Computed values

r2SCAN run on LiYZrO4 in Pmc21 finished: volume = 11.5 Å³/atom
PBEsol against the same mixture run on LuYO3 in Cm, compare: mixture finished: energy in PBEsol above the mixture of its competing phases = 28 meV per atom
HSE06 run on NaBiHf2O6 in R3 finished: net magnetic moment = 0.00 μB/atom
PBE run on Ti6RhIr in R-3 finished: density = 7.64 g/cm³, energy above competing phases = 26 meV/atom, cohesive energy = 6.09 eV/atom, states at Fermi level = 1.48 per eV per atom
HSE06 run on niobium dioxyfluoride (NbO2F) in Amm2 finished: calculated band gap = 3.22 eV; vs observed: NbO2F (alloy, Pm-3m): band gap = 3.1 eV (diffuse reflectance)
r2SCAN run on Cs3Mn4Fe2Sb6 in C2/m finished: calculated band gap = 0.00 eV
PBEsol+DMFT at 600 K run on CaCuO2 in P4/mmm, double counting: following, kelvin: 600 finished: magnetic ions' share of the states at the poorer edge of the gap by DMFT, taken as 0 if there is no gap or a wide band sets it = 0.0 %
r2SCAN+U run on KSrTiOsO6 in P4mm finished: largest atomic moment = 1.04 μB, magnetisation = 0.00 T, lead of parallel spins over the best other order = -265 meV per magnetic atom